orthorhombic CdMg₂O₃ (Cmc2₁, no. 36) by CAM-B3LYP → theoretical energy band gap 6.23 eV
rhombohedral C₂HfTi₂ (112̄0) (R3̄m, no. 166), 4.7 Å film by HSE06 → theoretical energy band gap 0.00 eV
Au3Sn2Bi (P21/m), (010) surface, 6.3 Å film by HSE06 → theoretical energy band gap 0.00 eV
Bi3SbGa2Te9 (Cm), sheet, 2 layers by optB88-vdW → theoretical energy band gap 0.28 eV
cubic Cs₂I₆Po (111) (Fm3̄m, no. 225), 13.5 Å film by HSEsol → theoretical energy band gap 2.56 eV
orthorhombic MoSe₃ (molybdenum triselenide) (Cmcm, no. 63) by GFN1-xTB (tight binding) → theoretical energy band gap 0.00 eV
hexagonal IrRhSi₂Zn₄ (112̄0) (P6̄m2, no. 187), 10.1 Å film by HSE06 → theoretical energy band gap 0.00 eV
cubic Nb₃Rh (110) (Fm3̄m, no. 225), 4.5 Å film by HISS+SOC → theoretical energy band gap 0.00 eV; vs lab value: bulk Nb3Rh (Pm-3n): band gap = 0 eV (a metal, no gap)
Rb2LiAlF6 (P-3m1), (11-20) surface, 8.8 Å film by r²SCAN+SOC → theoretical energy band gap 6.43 eV
monoclinic AuCuF₆ (110) (P2₁/c, no. 14), 8.6 Å film by vdW-DF2 → theoretical energy band gap 0.00 eV
HfSSe (P21/m) by HSE06+D3(BJ) → theoretical energy band gap 1.29 eV
tetragonal GaHfSc₂ (P4/mmm, no. 123) by HSE12s → theoretical energy band gap 0.00 eV
hexagonal ordered Ba₀.₇₅Ca₀.₂₅ (112̄0) (P6̄m2, no. 187), 4.2 Å film by LDA → theoretical energy band gap 0.00 eV
monoclinic Cu₃S₂Tl (110) (C2/m, no. 12), 10.9 Å film by PBEsol → theoretical energy band gap 0.57 eV
CrB-type GaSc (100), 11.9 Å film by HISS → theoretical energy band gap 0.00 eV
GaInZn, (001) film, about 12 Å thick (on the ordered crystal's own axes), with Cd for the outermost Ga by HSE06 → theoretical energy band gap 0.00 eV
tetragonal IrRh₂Zn (I4̄m2, no. 119) by TM → theoretical energy band gap 0.00 eV
AlCa₂Sr, (110) film, about 8 Å thick (on the ordered crystal's own axes), with La for the outermost Ca by rMS-RPBEl → theoretical energy band gap 0.00 eV
orthorhombic Hf₂OZr (Pnna, no. 52) by r2SCAN → theoretical energy band gap 0.00 eV
SrCuBiSe3 (P21/m), (010) surface, 8.2 Å film by HSE06 → theoretical energy band gap 1.91 eV
monoclinic Cl₆HoNa₃ (010) (P2₁/c, no. 14), 3.6 Å film by HSE03 → theoretical energy band gap 3.56 eV
rhombohedral MgPbSe₂ (112̄0) (R3m, no. 160), 10.0 Å film by sX-LDA → theoretical energy band gap 1.98 eV
Y2GaTe (R-3m) by HSE06 → theoretical energy band gap 0.00 eV
BaHAt (P4/nmm), (100) surface, 11.8 Å film by HSE06 → theoretical energy band gap 3.63 eV